DFT results

| compound | symmetry | case | theory | remark | result | expt. |
|---|---|---|---|---|---|---|
| alpha-Zr | P63/mmc | - | CHGNet 0.3.0 (machine-learned potential) | without LO-TO splitting | highest-frequency Γ mode without LO–TO splitting 117 1/cm | - |
| WReSe4 | - | nanosheet | WC | - | vacuum work function 4.29 eV | - |
| B2 CuTi | Pm-3m | - | DFT (PBEsol) | - | V/N 14.0 Å^3/atom | CuTi (P4/mmm): volume 14.08 Å³/atom (diffraction) |
| monoclinic GaAlP2 | Pm, monoclinic | Pm order with 44% unlike pairs | DFT (PBEsol) | - | V/N 20.3 Å^3/atom | - |
| trigonal ZrTiVN3 | P3m1, trigonal | -0.8% uniaxial strain along [1-100] | PET-OMAD-S (machine-learned potential) | - | V/N 9.8 Å^3/atom | - |
| trigonal BaZn2P2 | P-3m1, trigonal | - | HSEsol | - | calculated minimum vertical band gap 1.632 eV | - |
| ZrTi2PdSi4 | Pmmm | - | DFT (PBEsol) | - | formation enthalpy -0.55 eV atom⁻¹ | - |
| rhombohedral InGa3O6 | R-3, rhombohedral | R-3 order with 50% unlike pairs | DFT (PBE) | - | V/N 10.8 Å^3/atom | - |
| cubic magnesium telluride (MgTe) | Fm-3m, cubic | +1.5% biaxial strain in the (001) plane | DFT (PBEsol) | - | density ρ 4.790 g/cm3; average nearest-neighbor distance 2.931 Å; shortest bond length from Te to its first coordination sphere 2.931 Å; longest Te bond length in the first coordination shell 2.997 Å; lattice strain perpendicular to the (001) planes -0.743 % | unstrained MgTe (wurtzite, P63mc): density 3.85 g/cm³ |
| TiPd | R-3m | - | AM05 | - | mean Fermi speed 3.247 10⁵ m/s; E − E(CsCl-type) 96.70 meV atom⁻¹ | - |
| Cu3HgC | Pm-3m | -1.2% biaxial strain in the (001) plane | DFT (PBE) | - | V/N 12.7 Å^3/atom | - |
| W3Mo2 | Fmmm | -1.2% biaxial strain in the (100) plane | TPSS | - | mean density of states in a window of roughly ±0.2 eV centred on E_F 0.492 states/eV per atom | - |